Calculated properties

Q: What does r2SCAN give for YC₄ (space group Cmcm)?
A: The volume is 11.4 Å³/atom.

Q: What does HSE06 give for CuBe₂GaS₄ (space group I4̄)?
A: The volume is 16.4 Å³/atom.

Task: estimate the r2SCAN result for CsRuCuAs₂ (space group I4̄m2).
Answer: volume 24.1 Å³/atom

Q: What does r²SCAN+rVV10 give for K2Au2S3 (space group Cmcm)?
A: The volume is 26.2 Å³/atom.

Task: estimate the PBEsol result for KTh₂N₃ (space group Immm).
Answer: volume 17.7 Å³/atom

Q: What does r2SCAN give for Ag₂AuI₃ (space group C2)?
A: The volume is 34.5 Å³/atom.

Q: What does PBEsol give for Sr₂ThS₃ (space group P3̄m1)?
A: The volume is 24.8 Å³/atom.

Q: What does r2SCAN give for K2MgPd2 (space group P21/m)?
A: The volume is 37.8 Å³/atom.

Task: estimate the r²SCAN+rVV10 result for KB₂F₇ (space group Pc).
Answer: volume 12.8 Å³/atom

Task: estimate the r2SCAN result for NpTc₃C (space group Pm3̄m).
Answer: volume 14.4 Å³/atom

Task: estimate the r2SCAN result for LaTa₂O₅N (space group P4/mmm).
Answer: volume 13.9 Å³/atom

Q: What does r2SCAN give for Ca₃GeO (space group P6̄2c)?
A: The volume is 21.1 Å³/atom.
As measured, Ca3GeO (Pm-3m) has a volume of 21.14 Å³/atom (diffraction).

Q: What does r2SCAN give for LiBa₂Fe₂N₃ (space group C2/c)?
A: The volume is 17.2 Å³/atom.

Task: estimate the r²SCAN+rVV10 result for LuI₂Br (space group C2).
Answer: volume 38.6 Å³/atom

Q: What does r²SCAN+rVV10 give for FeAuSe₂ (space group I4̄2d)?
A: The volume is 23.1 Å³/atom.

Q: What does r2SCAN give for Cs₂K₂Ta₄S₁₁ (space group C2)?
A: The volume is 29.2 Å³/atom.

Task: estimate the r2SCAN result for Ni2PdAgN (space group P4/mmm).
Answer: volume 12.1 Å³/atom

Task: estimate the r2SCAN result for Ba2HgAs2 (space group Pmmn).
Answer: volume 32.8 Å³/atom

Task: estimate the r2SCAN result for Tm₂CuO₄ (space group I4/mmm).
Answer: volume 11.7 Å³/atom

Task: estimate the PBEsol result for Sr₂Sb (space group I4/mmm).
Answer: volume 36.1 Å³/atom
Experimentally, it has a volume of 36.29 Å³/atom (diffraction).

Q: What does r2SCAN give for CaCd2P2 (space group P-3m1)?
A: The volume is 22.4 Å³/atom.
When it is measured, the volume is 22.28 Å³/atom (diffraction).

Q: What does r2SCAN give for RbPN₂ (space group I4̄2d)?
A: The volume is 13.1 Å³/atom.

Task: estimate the r2SCAN result for KNO3 (space group P63/mmc).
Answer: volume 15.4 Å³/atom
Experimentally, KNO3 (R3m) has a volume of 15.04 Å³/atom (123 K, diffraction).

Q: What does r2SCAN give for YAgS2 (space group P3121) (no spin)?
A: The volume is 22.1 Å³/atom.

Q: What does r²SCAN+rVV10 give for LaScSi (space group I4/mmm)?
A: The volume is 25.4 Å³/atom.

Q: What does r2SCAN give for rutile germanium dioxide (space group P4₂/mnm)?
A: The volume is 9.3 Å³/atom.
When GeO2 (P42/mnm) is measured, the volume is 9.23 Å³/atom (diffraction).

Q: What does r2SCAN give for CuNbS₂ (space group Pnma)?
A: The volume is 16.6 Å³/atom.

Task: estimate the r2SCAN result for SrAl3Si (space group P4/mmm).
Answer: volume 21.2 Å³/atom

Task: estimate the HSE06 result for PbSiTeO₆ (space group P312).
Answer: volume 13.1 Å³/atom

Task: estimate the r²SCAN+rVV10 result for Rb3GeS3 (space group C2/m).
Answer: volume 34.3 Å³/atom

Q: What does r2SCAN give for wurtzite MgS (space group P63mc)?
A: The volume is 22.7 Å³/atom.
Measurements on MgS (Fm-3m) find a volume of 17.61 Å³/atom (diffraction).

Task: estimate the r2SCAN result for KRu₂P₂ (space group I4/mmm).
Answer: volume 20.2 Å³/atom